Within PBEsol+D3(BJ), Ga₄P₃Bi (I4̄2m) is found to have a volume of 22.3 Å³ per atom.
Within SevenNet-0 (machine-learned potential), Heusler TiRu2Al (Fm-3m) is found to have a volume of 14.2 Å³ per atom.
Ba₄SrPbN₂Bi₂ (Cmmm) was studied in DFT (r2SCAN), where its volume equals 31.9 Å³ per atom.
Within rev-vdW-DF2, TlGeS3 (P-31m) is found to have a volume of 23.4 Å³ per atom.
Within DFT (r2SCAN), ScCrO4 (I41/amd) (spins alternating (001) planes) is found to have a volume of 11.7 Å³ per atom.
CS₂ (carbon disulphide) (P4₂/mnm) was studied in HSE06+D3, where its volume equals 31.0 Å³ per atom.
Within PET-MAD-S 1.6+D3(BJ) (machine-learned potential), ZnAs2F12 (P-1) (at 6 GPa) is found to have a volume of 10.4 Å³ per atom.
Within PET-OMat-S (machine-learned potential), Zr₂NiAu (Pmc2₁) is found to have a volume of 18.7 Å³ per atom.
TaMo₂ (P6₃/mmc) was studied in DFT-PBEsol, where its volume equals 16.7 Å³ per atom.
Bi2GaSbTe6 (Pm) (Pm order with 50% unlike pairs) was studied in r2SCAN+rVV10, where its volume equals 32.9 Å³ per atom.
Within DFT-PBEsol, VSnO₂ (R3̄m) is found to have a volume of 13.3 Å³ per atom.
Within PET-OMat-S (machine-learned potential), Fe₂NiB (I4̄) (under uniaxial strain of +0.5% in the [001] direction) is found to have a volume of 9.6 Å³ per atom.
C₆H₅BrN₂ (P1̄) (P = 4 GPa) was studied in rVV10, where its volume equals 9.9 Å³ per atom.
Ba2MgAgAl4 (C2/m) (-1.6% uniaxial strain along [010]) was studied in hybrid DFT (HSE06), where its volume equals 28.4 Å³ per atom.
Within DFT-PBEsol, MnFe₂PtNi₂ (P4mm) (+1% biaxial strain parallel to (001)) (remark: doubtful) is found to have a volume of 12.0 Å³ per atom.
Within DFT (r2SCAN), CuSbN2 (I-42d) is found to have a volume of 13.3 Å³ per atom.
Experiment gives C10H24Cu2N4O8 (P-1) at ambient pressure a volume of 8.57 Å³/atom (123 K, diffraction). Within DFT (LDA), C10H24Cu2N4O8 (P-1) (at 2 GPa) (remark: not the ground state; doubtful) is found to have a volume of 7.1 Å³ per atom.
IrO₃ (iridium trioxide) (R3̄c) (-2% biaxial strain parallel to (112̄0)) was studied in DFT (r2SCAN), where its volume equals 10.4 Å³ per atom.
Experimentally, C12H7NO3 (P-1) at ambient pressure has a volume of 10.20 Å³/atom (293 K, diffraction). Within r2SCAN+D3(BJ), C₁₂H₇NO₃ (P1̄) (P = 1 GPa) is found to have a volume of 9.1 Å³ per atom.
Within MS2, Cs2SiH6 (Fm-3m) (-1% uniaxial strain along [001]) is found to have a volume of 16.8 Å³ per atom.
Al₂V₃Mo₂ (R3̄m) was studied in hybrid DFT (HSE06), where its volume equals 14.3 Å³ per atom.
Within PET-OMat-S (machine-learned potential), Ni₅GaP (P4/mmm) (-1.6% biaxial strain parallel to (100)) is found to have a volume of 11.4 Å³ per atom.
ordered GaTe₀.₅S₀.₅ (R3m) (under uniaxial strain of -2% in the [11̄00] direction) was studied in PBEsol+D3(BJ), where its volume equals 24.0 Å³ per atom.
Fe3Co4Ga (P4/mmm) was studied in DFT (r2SCAN), where its volume equals 11.5 Å³ per atom.